{"formula": "AlMnNb", "sg": "P6_3/mmc, #194", "case": "FM state", "xc": "DFT-PBEsol", "volume [Å^3/atom]": 14.7}
{"formula": "CrMo8", "sg": "I4/mmm, #139", "xc": "DFT-r2SCAN", "volume [Å^3/atom]": 15.2}
{"formula": "OsCsF6", "sg": "R-3m, #166", "case": "+1% [1-100] uniaxial strain", "xc": "DFT-PBEsol", "volume [Å^3/atom]": 18.6}
{"formula": "NiMgN", "sg": "P4/mmm, #123", "xc": "vdW-DF3-opt1", "volume [Å^3/atom]": 11.4}
{"formula": "HgFe4Mn3O12", "sg": "C2/m, #12", "xc": "PBE+U", "volume [Å^3/atom]": 10.7}
{"formula": "Ni7Fe3", "sg": "C2/m, #12", "xc": "PET-OMat-S (machine-learned potential)", "volume [Å^3/atom]": 11.1}
{"formula": "ZnCdK2F6", "sg": "Fm-3m, #225", "xc": "DFT-r2SCAN", "volume [Å^3/atom]": 15.0}
{"formula": "Pt", "sg": "R-3m, #166", "measured": "Pt (Fm-3m): volume 15.09 Å³/atom (diffraction)", "xc": "rev-vdW-DF2", "volume [Å^3/atom]": 15.6}
{"formula": "Al2NiSe4", "sg": "C2/m, #12", "xc": "DFT-r2SCAN", "remark": "not the ground state; doubtful", "volume [Å^3/atom]": 19.1}
{"formula": "InZn2Pd3", "sg": "P4/mmm, #123", "case": "-1.2% [100] uniaxial strain", "xc": "DFT-PBEsol", "volume [Å^3/atom]": 14.9}
{"formula": "InAlW2O8", "sg": "Cm, #8", "xc": "DFT-PBEsol", "volume [Å^3/atom]": 10.9}
{"formula": "CuRu5W2", "sg": "Amm2, #38", "xc": "r2SCAN+rVV10", "volume [Å^3/atom]": 13.7}